Simulation summary

When Ag1 In2 Sr1 (P4/mmm) (ε_[100] = +3%, uniaxial) is calculated with DFT (PBE), the volume per atom is 27.2 Å3/atom.

When SrBaZr2O6 (Amm2) is calculated with rigid-ion Morse (force field) (remark: doubtful), the minimum optical phonon frequency ω_min at the Γ point (imaginary modes negative) is 75.83 1/cm.

We ran DFT (PBEsol) on BaZrO3 (I4/mcm) (-1% uniaxial strain along [001]) and found that its ΔE vs. the undeformed cell is 1.320 meV atom⁻¹ and its applied uniaxial stress (σ > 0 for tension) is -2.839 GPa.

When a two-dimensional structure of Ga1 In1 S2 is calculated with PBE+D3 (remark: doubtful), the E_vac − E_CBM is 4.55 eV.

When a two-dimensional structure of F8 Sn1 Ti1 (both in-plane lattice constants changed by +1%) is calculated with DFT (PBEsol), the ionization potential is 10.39 eV.

We ran DFT (PBEsol) on S2 Se5 Sn7 (R3̄m) and found that its volume per atom is 26.3 Å3/atom.

When ThCr2B6 (Immm) is calculated with DFT (PBEsol), the computed energy gap is 0.00 eV.

When Mo4S7Se (Cm) (-0.8% biaxial strain in the (100) plane) is calculated with r²SCAN+D3(BJ), the volume per atom is 18.0 Å3/atom.

When sodium hydrogen fluoride (R3̄m) is calculated with DFT (PBE), the computed energy gap is 6.92 eV.

When As1 Bi5 Se4 Te5 (P3m1) is calculated with SevenNet-0+D3(BJ) (machine-learned potential), the minimum optical phonon frequency ω_min at the Γ point (imaginary modes negative) is -40.95 1/cm.

When B1 silver monofluoride ((001) biaxial strain, ε = +0.75%) is calculated with WC, the mean Fermi velocity ⟨vF⟩ is 2.083 10⁵ m/s.

When CuInSn (I4mm) is calculated with MS2 (remark: doubtful: it includes the strain energy of another functional's geometry), the E_f is 0.08 eV/atom.

Experimentally, ZnGeN2 (Pna21) has a band gap of 3.4 eV (photoluminescence). We ran PBE+D3+U on orthorhombic zinc germanium dinitride (Pna2₁) and found that its computed energy gap is 2.23 eV.

When Cs2FCl (P4/mbm) is calculated with HSE06@PBE, the computed energy gap is 6.27 eV.

We ran DFT (PBEsol) on SnSi9 (I-4m2) (+0.5% uniaxial strain along [001]) and found that its computed energy gap is 0.18 eV.

In the lab, FeGeO3 (C2/c) shows a volume of 11.36 Å³/atom (diffraction). When iron metagermanate (C2/c) is calculated with DFT (PBE), the volume per atom is 12.2 Å3/atom.

Experiment gives Mg3B2O6 (Pnnm) a volume of 9.29 Å³/atom (diffraction). We ran PET-MAD-S 1.6 (machine-learned potential) on Mg3B2O6 (Pnnm) and found that its volume per atom is 9.3 Å3/atom.

We ran DFT (PBEsol) on rhodochrosite (manganese(II) carbonate) (R3̄c) ([112̄0] axis strained by +1%, remaining dimensions unchanged) and found that its mean nearest-neighbour distance is 1.468 Å, its minimum first-shell coordination distance d_min of Mn is 2.166 Å and its distance from manganese to the furthest atom in its first coordination sphere is 2.183 Å.

We ran MACE-MPA-0+D3(BJ) (machine-learned potential) on InGa5P3As3 (Pm) and found that its G_VRH is 37.26 GPa and its E_VRH is 96.23 GPa.

In the lab, GaTe (P63/mmc) shows a smallest direct gap of 1.45 eV (film, optical transmission). When epsilon-gallium(II) telluride is calculated with HSE06@PBE, the computed min. direct gap is 1.062 eV.

We ran rev-vdW-DF2 on Mo1 Se1 Te1 (P6̄m2) and found that its computed min. direct gap is 0.598 eV.

We ran r2SCAN meta-GGA on Al1 As2 In3 Sb2 (C2) ((100) biaxial strain, ε = +0.8%) and found that its ΔE vs. the undeformed cell is 0.897 meV atom⁻¹ and its mean biaxial stress (tension positive) is 0.599 GPa.

We ran DFT-LDA on Al3 As2 P1 (C222) and found that its effective mass of electrons is 0.30 mₑ.

When As1 Nb2 P1 (Pc) (ε_[100] = -1.5%, uniaxial) is calculated with PET-OMAD-S (machine-learned potential), the volume per atom is 16.3 Å3/atom.